DFT results

| compound | symmetry | theory | mean atomic volume [Å³/atom] | measured |
|---|---|---|---|---|
| NaPbInF6 | P4_2nm, no. 102 | DFT-r2SCAN | 16.4 | - |
| CmCr2B6 | Immm | DFT-r2SCAN | 9.2 | - |
| Rb2Cd2Te2S | C2/m | r2SCAN+rVV10 | 34.4 | - |
| La5InSn2 | I4/mcm | DFT-r2SCAN | 33.1 | - |
| Nb3WMo2 | Imma, no. 74 | DFT-r2SCAN | 16.7 | - |
| KRhRuCl6 | P312, no. 149 | r2SCAN+rVV10 | 25.1 | - |
| AgMg2InTe4 | I-42m | r2SCAN+rVV10 | 33.4 | - |
| Na4La3ScTe8 | R-3m, no. 166 | r2SCAN+rVV10 | 32.8 | - |
| La3Ni2Si2 | Immm, no. 71 | DFT-r2SCAN | 23.1 | - |
| La6CoAg2N | P2_1/c, no. 14 | DFT-r2SCAN | 27.8 | - |
| Zr2Zn2Al | P4/mbm | DFT-r2SCAN | 18.1 | - |
| Zn2FeWO6 | P1, no. 1 | r2SCAN+U | 10.9 | - |
| SrMn3Ge2 | P63/mmc | DFT-r2SCAN | 20.0 | - |
| TlAcSnCl6 | P4_2nm, no. 102 | r2SCAN+rVV10 | 35.3 | - |
| TiMnRuAl | F-43m, no. 216 | DFT-r2SCAN | 14.0 | - |
| Ba2Ag2Ga3 | C2/m | DFT-r2SCAN | 25.8 | - |
| La8As3Te4S | R-3m, no. 166 | r2SCAN+rVV10 | 31.0 | - |
| HfZrTiNi2Pd2As4 | Pm | DFT-r2SCAN | 16.6 | - |
| IrPtGe4 | I4_1/amd, no. 141 | DFT-r2SCAN | 17.6 | - |
| ZrS2 | C2/m | DFT-r2SCAN | 23.2 | - |
| Sr2MgRhO6 | I4/m | DFT-r2SCAN | 12.1 | - |
| Na5Ti2Si2O9(PO4) | P-1 | DFT-r2SCAN | 11.7 | volume = 12.01 Å³/atom (diffraction) |
| TlCrSnTe4 | Pm, no. 6 | r2SCAN+rVV10 | 33.1 | - |
| Hf2Pt | I4/mmm, no. 139 | DFT-r2SCAN | 19.2 | - |
| MnGa2S4 | Pm, no. 6 | DFT-r2SCAN | 21.9 | MnGa2S4 (C2/c): volume = 20.77 Å³/atom (diffraction) |
| HPTeO5 | P-1 | DFT-r2SCAN | 12.8 | - |
| Sc4Co3 | R-3m, no. 166 | DFT-r2SCAN | 17.2 | - |
| Na3Cd2TcO6 | C2/m, no. 12 | DFT-r2SCAN | 12.3 | - |
| Pd8Zn2Bi | C2/m | DFT-r2SCAN | 15.5 | - |
| Li2EuGeSe3S | Cm, no. 8 | DFT-r2SCAN | 22.9 | - |
| Ba7Nb6O21 | R-3m, no. 166 | DFT-r2SCAN | 14.2 | - |
| CaHCl2 | C2/m, no. 12 | r2SCAN+rVV10 | 22.8 | - |